Computed values

Compound; Space group; System; experimental value; Method; Remark; Result
trigonal Ca3AuAl3Ge2; P31m, trigonal; neutral Ge antisite on the Ca site, supercell size: 27 atoms, reference: pure elements; -; HSE06 hybrid DFT; doubtful: it includes the strain energy of another functional's geometry; defect formation energy 2.51 eV
Ba2IrNiZn6; R-3m; -; -; optB88-vdW; -; near-Fermi-level density of states (DOS, window half-width ≈ 0.2 eV) 0.359 states/eV per atom
Mg4La2PtAg; Amm2; (110) surface, 5.8 Å film; -; r2SCAN+D3(BJ); -; near-Fermi-level density of states (DOS, window half-width ≈ 0.2 eV) 0.750 states/eV per atom
trigonal Ga2TeSe; P3m1, trigonal; -; GaTe0.5Se0.5 (alloy, monoclinic, C2/m): band gap = 1.8 eV (nanostructure, photoluminescence); HSE06+D3(BJ); -; "calculated widest band gap in the vicinity of the Fermi level 0.957 eV; calculated gap between the highest occupied and lowest unoccupied levels 0.957 eV"
Ca6PdSb2; P-62m; P substituting for Sb, 1 in 6; -; r2SCAN meta-GGA; -; "cell parameter a 8.236 Å; unit-cell edge length c 4.525 Å; average nearest-neighbor distance at the 9-coordinate dopant site 3.213 Å; volume change per atom -2.292 %"
rhombohedral Sr2RhZn; R3m, rhombohedral; -; -; HSE06 hybrid DFT; -; "near-Fermi-level density of states (DOS, window half-width ≈ 0.2 eV) 0.627 states/eV per atom; Fermi velocity averaged over the Fermi surface 5.218 10⁵ m/s"
tetragonal TiPt2Al; P4/mmm, tetragonal; (110) surface, 4.0 Å thick film; -; PET-OMat-S (machine-learned potential); -; surface energy γ 1.70 J/m2
monoclinic TiCu3O4; P2/m, monoclinic; neutral Cu vacancy defect (site 1 of 3), 32-atom simulation cell; -; DFT (PBEsol); -; "near-Fermi-level density of states (DOS, window half-width ≈ 0.4 eV) 0.393 states/eV per atom; spin polarization P close to the Fermi level 4.21 %; total magnetic moment per cell 2.962 μ_B; maximum site-projected spin moment 0.413 μ_B"
tetragonal MoIr2Al; P4/mmm, tetragonal; -; -; DFT (PBEsol); without LO-TO splitting; highest phonon wavenumber at q = 0 (without LO–TO splitting) 370 1/cm
Ba2La4Sb3O2; I4/mmm; neutral O vacancy, 33-atom cell; -; r2SCAN meta-GGA; -; "mean outward displacement of first-shell atoms from the defect site 0.070 Å; maximum atomic displacement in the host lattice 0.086 Å"
orthorhombic Hf3Ti2In; Cmmm, orthorhombic; (010) surface, 6.6 Å thick film; -; HSE06 hybrid DFT; -; electron work function 3.61 eV
orthorhombic Ba3SnS4; Pmm2, orthorhombic; neutral Sn vacancy defect, 32-atom simulation cell; -; HSE06 hybrid DFT; -; "mean outward displacement of first-shell atoms from the defect site 0.707 Å; maximum atomic displacement in the host lattice 1.728 Å"
monoclinic Ag3SiF7; Cm, monoclinic; -; -; DFT (PBEsol); -; "cell parameter a 8.635 Å; lattice constant b 7.079 Å; unit-cell edge length c 5.797 Å"
MgZnS2; I-42d; neutral Mg-on-Zn antisite, 32-atom cell, from the pure elements; -; optB86b-vdW; doubtful: it includes the strain energy of another functional's geometry; defect formation energy -1.31 eV
InGaNAs; Cm; (010) surface, 7.4 Å film; -; HSE06 hybrid DFT; -; calculated smallest direct gap 0.570 eV
monoclinic Zr8C3N2; C2/m, monoclinic; (110) surface, 16.7 Å thick film; -; HISS; -; near-Fermi-level density of states (DOS, window half-width ≈ 0.2 eV) 0.413 states/eV per atom